Calculated properties

Lu$_{4}$Pd$_{3}$PtBi$_{4}$ (space group P-43m) | HSE06 | volume: 24.1 Å³ per atom
VRu$_{2}$Zn (space group Fm-3m), under 10 GPa | SCAN | volume: 12.7 Å³ per atom
La$_{3}$CuO$_{6}$ (space group P2/m) | GGA-PBEsol | volume: 14.5 Å³ per atom
MgTiNi$_{4}$ (space group F-43m) | GGA-PBEsol | volume: 12.3 Å³ per atom
ordered LiIn$_{0.5}$Ga$_{0.5}$Te$_{2}$ (space group I-4), under 8 GPa | MS0 | volume: 26.1 Å³ per atom
Ti$_{3}$WAl$_{2}$ (space group P4/mmm) | GGA-PBEsol | volume: 15.8 Å³ per atom
SrPdAl$_{3}$ (space group I4mm) | GGA-PBEsol | volume: 20.5 Å³ per atom
Ti2CuAl3 (space group R-3m), +2.25% biaxial strain in the (11-20) plane | r2SCAN+D3(BJ) | volume: 15.4 Å³ per atom
W$_{5}$NbAl$_{2}$ (space group P-4m2) | optB88-vdW | volume: 15.9 Å³ per atom
Hf$_{2}$SnSe$_{6}$ (space group P-3m1) | r2SCAN+D3(BJ) | volume: 25.6 Å³ per atom
MgAgSeSO6 (space group Cm) | HSE06 | volume: 14.5 Å³ per atom
Be2Ge2PAs3 (space group C2) | SCAN+rVV10 | volume: 19.0 Å³ per atom
TaAu$_{5}$ (space group P4/mmm) | r²SCAN | volume: 17.5 Å³ per atom
tetragonal PbTiO3 (space group P4mm) | GGA-PBEsol | volume: 12.7 Å³ per atom [observed: volume = 12.63 Å³/atom (diffraction)]
Li2AlIrO4 (space group P2/m), -2% biaxial strain in the (100) plane | GGA-PBEsol | volume: 8.7 Å³ per atom
CaZnGa (space group P6$_{3}$/mmc), under 0.5 GPa | r²SCAN | volume: 21.0 Å³ per atom
AuGaSSe (space group I2$_{1}$2$_{1}$2$_{1}$) | GGA-PBEsol | volume: 22.3 Å³ per atom
WPd$_{2}$ (space group I4/mmm) | GGA-PBEsol | volume: 14.8 Å³ per atom
half-Heusler LiMgSb (space group F-43m) | LDA | volume: 23.1 Å³ per atom
CdZn4SSe4 (space group I-4m2) | HSE06 | volume: 23.5 Å³ per atom
LuNbO4 (space group I41/amd), at 6 GPa | GGA-PBEsol | volume: 13.4 Å³ per atom
CaAl$_{2}$Te$_{4}$ (space group P4/nbm), -0.5% (001) biaxial strain | GGA-PBEsol | volume: 30.0 Å³ per atom
ZrSi2 (space group Cmcm), -1.5% uniaxial strain along [100] | PET-OMat-S (machine-learned potential) | volume: 16.8 Å³ per atom [observed: unstrained ZrSi2 (Cmcm): volume = 16.71 Å³/atom (diffraction)]
Ag5Sn (space group R32), +2.4% biaxial strain in the (10-10) plane | PET-OMAD-S (machine-learned potential) | volume: 17.9 Å³ per atom